First-principles data

Task: estimate the r2SCAN+rVV10 result for CuCrO₄ [Pnma].
Answer: maximum magnetic moment on an individual atom 0.60 μ_B, saturation magnetisation μ_0M_s 0.00 T and energy gain of the FM state over the most stable alternative spin configuration -45 meV per magnetic atom

Experimentally, MgTa2O6 (P42/mnm) has an optical gap of 4.28 eV (at an unstated temperature, from the absorption edge in transmission, on a single crystal) and a band gap of 4.28 eV (absorption edge in optical transmission).
Q: What does HSE06 give for MgTa₂O₆ [P-31m]?
A: The calculated direct band gap is 5.43 eV and the calculated band gap including spin-orbit coupling is 5.16 eV.

Q: What does r²SCAN give for MoRu₃ [P-6m2]?
A: The net spin moment is 0.0 μB/atom.

Q: What does r2SCAN+U+rVV10 give for Ba₁₇Ti₁₄O₄₄(O₂) [Immm]?
A: The average volume per atom is 14 Å³ per atom.

Task: estimate the r2SCAN+rVV10, with faces that a learned potential relaxed and DFT didn't result for SrZn₄Se₅ [P2₁3] (face: (2 1 1)).
Answer: nanoparticle formation energy ΔEf at a size of 5 nm, using slab models relaxed only with a machine-learned interatomic potential -0.961 eV per atom

Q: What does r2SCAN+rVV10 give for the (103) face of SrGeOSe₂ [P2₁2₁2₁]?
A: The surface energy γ is 0.6 J/m^2.

Q: What does optB86b-vdW give for Ca₄Sb₂Se₃Cl₂ [R-3m]?
A: The net spin moment is 0.0 μB/atom.

Q: What does r²SCAN give for Ba2La2CuO3N2 [Immm]?
A: The net spin moment is 0.0 μB/atom.

Q: What does r2SCAN+rVV10 give for Ti₆S₇ [Pmm2]?
A: The net spin moment is 0.0 μB/atom.

Task: estimate the r²SCAN result for NaCu₆O₈ [Fm-3m].
Answer: bulk modulus K 139 GPa

Q: What does r²SCAN give for ordered Ta₁.₅Nb₁.₅Sn [P4mm]?
A: The density is 11.53 g/cc, the cohesive energy Ec is 6.20 eV per atom and the density of states at the Fermi energy is 0.90 per eV per atom.

Q: What does r²SCAN give for the (10-10) face of RuIrZn₆ [P-3m1]?
A: The work function φ is 4.5 eV.

Task: estimate the HSE06 result for HfTi2O6 [C2/m].
Answer: calculated direct band gap 4.57 eV

Task: estimate the r²SCAN result for the (111) surface of BaMgSb [P4/nmm].
Answer: surface energy γ 0.3 J/m^2

Measurements on CrVO4 (Cmcm) find a volume of 11.38 Å³/atom (diffraction).
Task: estimate the r²SCAN result for CrVO₄ [Cmmm].
Answer: average volume per atom 10 Å³ per atom

When InTaO4 (wolframite, P2/c) is measured, the bulk modulus is 179 GPa.
Task: estimate the LDA result for InTaO₄ [Cmmm].
Answer: bulk modulus K 206 GPa

Task: estimate the r²SCAN result for TaWGaB2 [Pmmn].
Answer: formation energy from the elements -0.4 eV per atom

Task: estimate the HSE06 result for CsMg₄B₃N₆ [C2/m].
Answer: calculated direct band gap 2.33 eV

Task: estimate the r²SCAN result for the (10-13) face of Hf₂Hg [P6₃/mmc].
Answer: work function φ 4.0 eV

Q: What does HSE06 give for YMoN3 [C2/c]?
A: The calculated band gap is 3.0 eV.

Task: estimate the r²SCAN result for BaSrIrTaO₆ [F-43m].
Answer: formation energy from the elements -2.7 eV per atom

Q: What does r2SCAN, from the Fermi surface give for breithauptite (NiSb) [P6₃/mmc]?
A: The average Drude plasma frequency is 6.46 eV.

Task: estimate the r²SCAN result for a neutral oxygen vacancy defect in La₂Sn₂O₇ [Fd-3m] (O-rich limit).
Answer: E_form 4.8 eV

Q: What does the study of a molecule's splitting in DFT (r2SCAN, on a path from the gas that only a learned potential relaxed) give for the (110) surface of MgNiTe [F-43m] (remark: on (110))?
A: The energy barrier for dissociating gaseous H₂ on the surface (r²SCAN) is 0 eV.